When BaRh2Sb (barium rhodium antimonide) (R-3m) is calculated with DFT-HSE06, the elastic constant C13 is 30.98 GPa, the elastic constant C33 is 96.82 GPa, the elastic constant C44 is 12.35 GPa, the ν_VRH is 0.326, the aggregate compressional wave velocity V_P is 3.764 km/s and the transverse elastic wave velocity in the polycrystal is 1.911 km/s. We ran MACE-MPA-0 (machine-learned potential) on Rb2SeBr4I2 (C2/m) (remark: without LO-TO splitting) and found that its top zone-centre optical mode is 189 1/cm. We ran DFT (LDA) on Mg6SeS5 (P-62m) and found that its volume per atom is 18 Å3/atom. We ran SCAN on In2AlN3 (P-3m1) (-2.4% biaxial strain in the (0001) plane) and found that its calculated band-gap energy is 1.7 eV. We ran OFR2 on Sn2SSe3 (C2/m) and found that its calculated band-gap energy is 0.5 eV. When MoPt3 (I4/mmm) is calculated with optB86b-vdW, the density of electronic states g(E) within roughly 0.2 eV on either side of the Fermi level is 0.792 states/eV per atom and the mean carrier speed at the Fermi energy is 4.187 10⁵ m/s. When Bi2STeSe (P2/m) is calculated with DFT (LDA) (remark: without LO-TO splitting), the top zone-centre optical mode is 207 1/cm. When Cd5HgSe4Te2 (P3m1) is calculated with DFT-PBEsol (remark: without LO-TO splitting), the top zone-centre optical mode is 191 1/cm. We ran PET-OMAD-S (machine-learned potential) on K2O (potassium oxide) (P4_2/mnm) and found that its Hill-averaged shear modulus G_H is 12.97 GPa, its E_Hill is 33.31 GPa, its elastic constant C11 is 33.16 GPa, its elastic constant C12 is 25.68 GPa, its elastic constant C13 is 13.42 GPa and its elastic constant C33 is 61.99 GPa. We ran DFT-r2SCAN on Y6BiO12 (yttrium bismuth oxide) (R-3) (biaxially strained by -3% in the (11-20) plane) (remark: without LO-TO splitting) and found that its top zone-centre optical mode is 670 1/cm. When the Pt-Al compound Pt7Al (Fm-3m) is calculated with DFT-HSE06 (remark: doubtful: it includes the strain energy of another functional's geometry), the ΔE_f is -0.4 eV atom⁻¹. We ran PET-OMat-S (machine-learned potential) on ScGa (Cmcm) and found that its volume per atom is 20 Å3/atom. Experimentally, it has a volume of 19.98 Å³/atom (diffraction). We ran LC-ωPBE on KAgC2 (potassium silver carbide) (P4/mmm) and found that its calculated band-gap energy is 8.1 eV. We ran PET-OMAD-S (machine-learned potential) on SrAu2Te2 (strontium gold telluride) (I4/mmm) and found that its ΔE_f is -0.5 eV atom⁻¹. We ran DFT-r2SCAN on the Li-Nb-Rh-Ga compound LiNbRhGa (F-43m) and found that its ΔE_f is -0.6 eV atom⁻¹. We ran evGW@r2SCAN on HfSSe (Pnma) and found that its calculated band-gap energy is 1.6 eV.